DFT results

When CaWO4 in P2/c is calculated with DFT (LDA) (remark: doubtful: it includes the strain energy of another functional's geometry), the formation energy per atom is -2.99 eV/atom. Experiment gives CaWO4 (I41/a) a formation enthalpy of -1645.2 kJ/mol, or -2.8418 eV/atom (single crystal, 298 K).
When C6H11AuCl2S3 in P212121 (-1% uniaxial strain along [001]) is calculated with rVV10, the cell volume per atom is 12.1 Å³/atom. In experiments on unstrained C6H11AuCl2S3 (P212121), the volume is 12.47 Å³/atom (173 K, diffraction).
When C10H18Br2N4S2Sn in P-1 is calculated with SCAN0, the calculated electronic band gap is 5.47 eV.
We ran PBEsol+D4+SOC on Sb3S4 in No. 176 and found that its density of states within about 0.4 eV of the Fermi energy is 0.380 states/eV per atom.
We ran DFT (LDA) on Sc3O in No. 182 (+1% biaxial strain in the (0001) plane) and found that its density of states within about 0.2 eV of the Fermi energy is 1.470 states/eV per atom.
We ran r²SCAN0 on BaHfSb2O8 in No. 12 and found that its calculated minimum direct band gap is 5.473 eV.
We ran BLYP on Ti2RuNiSb2 in No. 122 and found that its direction-averaged hole mass mh (harmonic mean) is 0.756 m₀.
When NbMoAl6 in No. 65 is calculated with DFT (r2SCAN), the ρ is 4.751 g/cm³, the average nearest-neighbor distance is 2.672 Å, the lattice parameter a is 5.385 Å, the unit cell dimension b is 16.20 Å, the lattice parameter c is 8.433 Å and the average distance from the Mo site to its 12 nearest neighbors is 2.782 Å.